Computed values

- AlGaNi8Y2 in #65: optB88-vdW mean density of states in a window of roughly ±0.4 eV centred on E_F 0.640 states/eV per atom
- SnCdSeTe in #25: DFT-LDA ρ_calc 6.791 g cm⁻³, mean NN distance 2.801 Å, unit-cell parameter a 4.297 Å, lattice constant b 5.709 Å, lattice parameter c 4.364 Å, mean Sn-site bond distance (CN = 4) 2.918 Å
- lanthanum aluminium oxide (LaAlO3) in #140, +3% (001) biaxial strain, out-of-plane dimension fixed: DFT (PBE) mean NN distance 2.069 Å, shortest Al nearest-neighbour distance 1.918 Å, longest Al–neighbour distance in the first coordination sphere 1.984 Å
- BST 50/50 (BaSrTi2O6) in #8, -0.5% strain applied along the [100] axis: DFT (PBEsol) unit-cell parameter a 5.567 Å, lattice constant b 5.578 Å, lattice parameter c 7.926 Å, ρ_calc 5.623 g cm⁻³, mean NN distance 2.058 Å, shortest Sr nearest-neighbour distance 2.671 Å
- SiGe in #6, -3% strain applied along the [001] axis: DFT (PBEsol) lowest zone-center optical phonon frequency (negative if imaginary) 59.38 cm-1
- WTaC2 in #12, -2.25% (001) biaxial strain, out-of-plane dimension fixed: DFT-LDA mean density of states in a window of roughly ±0.2 eV centred on E_F 0.333 states/eV per atom, energy relative to the unstrained structure 32.02 meV atom⁻¹, mean in-plane stress (negative in compression) -23.16 GPa
- Zn2STe in P3m1: DFT (PBEsol) unit-cell parameter a 4.036 Å, lattice parameter c 6.645 Å, ρ_calc 5.146 g cm⁻³, mean NN distance 2.399 Å
- ZrHfGe2O8 in #82, -4.5% strain applied along the [001] axis: DFT (PBE) calculated E_g 3.90 eV
- calcium hafnium sulfide (CaHfS3) in #156: r2SCAN meta-GGA hole effective mass (harmonic mean over directions) 0.672 m0
- Cr2OSeCl2 in #25: rev-vdW-DF2 maximum site-projected spin moment 3.050 Bohr magnetons
- Ga6PAs5 in #8, (001) in-plane biaxial strain of -2.25%: GW (G0W0 from PBE) calculated E_g 1.28 eV
- NbTaO5 in #25, +0.5% strain applied along the [001] axis: DFT (PBE) hole effective mass (harmonic mean over directions) 1.920 m0, energy relative to the unstrained structure 0.253 meV atom⁻¹, uniaxial stress σ (positive in tension) 1.395 GPa
- CoTi in #221, (001) in-plane biaxial strain of -3%: MEAM (force field) (remark: not the ground state) lowest zone-center optical phonon frequency (negative if imaginary) 294.0 cm-1
- cubic perovskite potassium metaniobate, (001) in-plane biaxial strain of +1%: LAK atomic volume 13.2 Å^3/atom; vs experimental value: unstrained KNbO3 (P4mm): volume = 12.98 Å³/atom (diffraction)
- wurtzite ZnS in P63mc, +1.5% uniaxial strain along [1-100]: Stillinger-Weber (force field) energy relative to the unstrained structure 0.801 meV atom⁻¹, uniaxial stress σ (positive in tension) 0.887 GPa
- BiNaSe2 in #160: DFT (PBE) (remark: doubtful: it includes the strain energy of another functional's geometry) enthalpy of formation -0.58 eV atom⁻¹
- GeSi5N8 in #6: PET-MAD-S 1.6 (machine-learned potential) atomic volume 10.7 Å^3/atom
- KLaSn2O6 in P4/mmm, +3% biaxial strain in the (001) plane: HSE06@PBE calculated direct band gap 3.237 eV
- aluminium antimonide (AlSb) in #216, (001) in-plane biaxial strain of -1.5%: DFT-LDA (remark: without LO-TO splitting) ω_max(Γ) 324 cm-1; vs experimental value: unstrained AlSb (F-43m): highest zone-centre phonon = 319 cm⁻¹ (infrared reststrahlen reflectivity)
- MnP-type nickel monosilicide: DFT (PBEsol) unit-cell parameter a 5.139 Å, lattice constant b 3.316 Å, lattice parameter c 5.549 Å, ρ_calc 6.096 g cm⁻³, mean NN distance 2.266 Å, shortest Ni nearest-neighbour distance 2.266 Å; vs experimental value: a = 5.175, b = 3.332, c = 5.609 Å (diffraction, on the paper's own axes), density = 5.92 g/cm³
- Zn5S4Te in #160: PET-OMAD-S+D3(BJ) (machine-learned potential) lowest zone-center optical phonon frequency (negative if imaginary) 31.75 cm-1
- Ga3SeS2 in #12, (010) in-plane biaxial strain of -0.8%: PBE+D3(BJ) m_e* 0.16 m0
- copper silver sulfide (AgCuS) in #129, +3.6% (100) biaxial strain, out-of-plane dimension fixed: DFT (PBEsol) mean in-plane stress (negative in compression) 6.732 GPa
- Zn3MgO4 in #121, (001) in-plane biaxial strain of -1.2%: AM05 energy relative to the unstrained structure 0.963 meV atom⁻¹, mean in-plane stress (negative in compression) -1.079 GPa
- L10 CuNi in #123: PW91 ⟨v_F⟩ 2.825 10⁵ m/s
- CuZnS2 in P3m1, +1% biaxial strain in the (0001) plane: DFT (PBEsol) ε_zz (z normal to the (0001) plane) -0.704 %
- Ge3STe2 in #139: MACE-MPA-0 (machine-learned potential) bulk modulus B 53 GPa
- AlGaScN3 in #156, +1.8% [1-100]/[11-20] shear strain: DFT-LDA calculated direct band gap 1.827 eV
- brannerite-type zinc metavanadate: GLLB-SC (remark: doubtful) m_e* 2.03 m0
- Sn2CoFe in #10: DFT (PBE) magnetic moment 0.39 Bohr magnetons per atom
- HfZrWC in P-6m2: PET-OMat-S (machine-learned potential) atomic volume 16.5 Å^3/atom
- AlInO3 in #194: PBE+D3 atomic volume 11.3 Å^3/atom